Benchmark for C8H10ClN3O2 (P-1)

Volume
- calculated, r²SCAN+rVV10: 9.52 Å³/atom
- experiment: 9.83 Å³/atom (100 K, diffraction)